First-principles data

According to HSE06@PBE, Na2Ba2H3F3 [P-4m2] (at 3 GPa) has a calculated smallest direct gap of 4.810 eV.
According to HSE06@PBE, open-framework silicon (Si24) [No. 63] (-3.6% [010] uniaxial strain) has a calculated smallest direct gap of 0.921 eV. Measurements on unstrained Si (Cmcm) find a smallest direct gap of 1.39 eV (powder, optical absorption edge).
At the B3PW91 level, InSbSe2 [No. 156] shows a calculated smallest direct gap of 1.909 eV.
According to r²SCAN0, Na6SiWO8 [No. 3] (under biaxial strain of +1% in the (100) plane) has a calculated smallest direct gap of 5.571 eV.
According to HSE06@PBE, YLuSi2O7 [C2] has a calculated smallest direct gap of 6.686 eV.
At the r2SCAN level, zinc gallium selenide [No. 82] (in the CdGa2Se4 lattice) shows a calculated smallest direct gap of 1.665 eV. As measured, unstrained ZnGa2Se4 (defect chalcopyrite, I-4) has a band gap of 2.2 eV (298 K, approximate).
According to PW91, KLaHf2O6 [No. 38] (input geometry with Cm symmetry) has a calculated smallest direct gap of 3.816 eV.
At the B3PW91 level, ZrSSe [No. 156] shows a calculated smallest direct gap of 2.333 eV.